[r2SCAN+U] SrFe2(SeO3)4 (P2/m, No. 10), (1 1 -2) surface plane: surface formation energy = 0.50 J/m^2
[r2SCAN] B3 calcium monoselenide: heat of formation = -2.02 eV/atom; vs measured: CaSe (Fm-3m): formation enthalpy = -368.2 kJ/mol (single crystal, 298 K)
[r2SCAN+rVV10] BaPb2Bi2 (I4/mmm): bulk elastic modulus = 38 GPa
[r2SCAN] Mn2AlCr3S8 (R-3m, No. 166), (01-15) surface plane (remark: may be polar): surface formation energy = 0.87 J/m^2
[r2SCAN] Th2AsON (P3m1, No. 156): total magnetic moment per atom = 0.00 μB per atom
[r2SCAN] body-centered tetragonal indium metal, (1 0 1) surface plane: surface formation energy = 0.35 J/m^2; vs measured: In (I4/mmm): mean surface energy = 0.63 J/m² (generally measured just below the melting point)
[r2SCAN] AgGa2AsSe2 (I-4m2, No. 119): calculated bandgap energy = 0.33 eV
[HSE06] SVPO (Ag2VO2(PO4)) (C2/m, No. 12): calculated bandgap energy = 3.21 eV
[r2SCAN] Mg2In7 (P-31m, No. 162), (10-10) surface plane: WF = 3.94 eV
[Eliashberg theory (on r2SCAN's linear response, with PBEsol's spin-orbit correction)] NiAs-type platinum monobismuthide: r2SCAN λ⟨ω²⟩ with spin-orbit correction where applied = 47 meV², logarithmic average phonon frequency ω_log in r2SCAN, including any spin-orbit correction = 7.9 meV
[r2SCAN] Mn5B3 (I4/mcm, No. 140): shear modulus = 167 GPa, modulus of elasticity = 389 GPa
[r2SCAN] LaGa2H2 (P-3m1), (10-11) surface: WF = 4.00 eV
[r2SCAN] D022 tantalum trialuminide: shear modulus = 115 GPa, modulus of elasticity = 272 GPa
[r2SCAN] HoRh2Ge2 (I4/mmm), (001) surface: surface formation energy = 1.27 J/m^2
[r2SCAN+rVV10] In3SbS6 (P21/m), (20-1) surface: surface formation energy = 0.41 J/m^2
[r2SCAN] Ca3SiN3 (R-3, No. 148): r2SCAN-BTE phonon thermal conductivity at room temperature, maximised over all directions = 8.11 W/mK
[r2SCAN] strontium oxyorthosilicate (Sr3SiO5) (P6_3mc, No. 186): volume = 15.9 A^3/atom; vs measured: Sr3SiO5 (P4/ncc): volume = 14.32 Å³/atom (diffraction)
[DD-r2SCANH] magnesium chromate(VI) (MgCrO4) (Cmcm, No. 63): lowest direct band-to-band transition energy minus band gap in DD-r2SCANH = 0.09 eV
[r2SCAN] caesium difluorophosphate (CsPO2F2) (Pnma, No. 62): volume = 19.1 A^3/atom; vs measured: volume = 19.26 Å³/atom (diffraction)
[r2SCAN, with independent particles] Sr2ScCrAsO3 (P4/nmm): thin-film extinction coefficient (k) at λ = 193 nm = 1.37, film refractive index at 193 nm = 2.29, thickness giving an optical density (OD) of 3 at a wavelength of 193 nm = 76 nm
[HSE06] BaAl2O(BO3)2 (R32, No. 155): volume = 14.9 A^3/atom
[r2SCAN] Sc4S3 (R-3m, No. 166): ρ = 3.44 g/cm^3, energy relative to competing phases = 8 meV atom⁻¹, cohesive energy = 5.38 eV/atom, total DOS at the Fermi energy = 0.49 per eV per atom
[r2SCAN] Y4CI5 (C2/m, No. 12): smallest eigenvalue of the plasma frequency tensor = 0.46 eV, ratio of the two largest principal plasma energies (smaller/larger) = 0.43, flat-surface solar absorptance = 73 %, luminous transmittance in daylight (10 nm film) = 66 %, plasmonic quality factor −ε1/ε2 at 633 nm = 0.00, reflectivity R(λ = 633 nm) = 27 %
[r2SCAN] Sr2TmTaO6 (Imm2, No. 44), (1 0 0) surface plane (remark: perhaps lowered by a distortion): surface formation energy = 1.19 J/m^2
[rev-vdW-DF2] YAlC (P4/nmm, No. 129), spin polarisation off: volume = 16.7 A^3/atom
[r2SCAN] CaSnGeO5 (P-1), (110) surface: valence band maximum below the vacuum level = 6.88 eV
[derived from Berry phases for the Born charges (r2SCAN+U)] SnVO4 (Cmmm, No. 65): maximum principal-axis Born charge Z* for V = 7.23 e
[r2SCAN+U] SrMnGe2O6 (C2/c, No. 15): total magnetic moment per atom = 0.00 μB per atom
[r2SCAN+rVV10] Bi4As3Se (Pm): bulk elastic modulus = 46 GPa
[r2SCAN] olivine-type Ca2SiSe4, (1 2 1) surface plane: surface formation energy = 0.49 J/m^2
[r2SCAN] SrIr3B2 (P6/mmm, No. 191): TD-DFT optical penetration depth δp at λ = 30.4 nm = 15.5 nm, TD-DFT optical penetration depth δp at λ = 58.4 nm = 5.3 nm, TDDFT reflectance at 30.4 nm = 2.14 %, TDDFT reflectance at 58.4 nm = 20.5 %
[HSE06, on the structure from r2SCAN+U+rVV10, of the electrons alone, at long wavelengths] V3MoO6 (R3, No. 146): optical birefringence = 0.090, refr. index = 2.592